Pb2ScTaS6 (Pmma) / PBE / cell volume per atom: 23 Å3/atom
YSc3O6 (R3), +0.8% uniaxial strain along [0001] / SevenNet-0+D3(BJ) (machine-learned potential) / cell volume per atom: 13 Å3/atom
Ta2S5 (Pmm2) / PBE / cell volume per atom: 23 Å3/atom
Li4Mg2PbSn (R-3m), +1.5% uniaxial strain along [0001] / PBE / cell volume per atom: 19 Å3/atom
BaSrHfTiO6 (Pmmm), -1% biaxial strain in the (100) plane / r2SCAN / cell volume per atom: 13 Å3/atom
rutile GeO2 / RPBE / cell volume per atom: 10 Å3/atom; vs experiment: volume = 9.26 Å³/atom (diffraction)
In3GaSe4 (P3m1), -0.5% uniaxial strain along [1-100] / PBE+D3(BJ) / cell volume per atom: 28 Å3/atom
ordered PbTe0.5S0.5 (Fmmm) / r2SCAN / cell volume per atom: 29 Å3/atom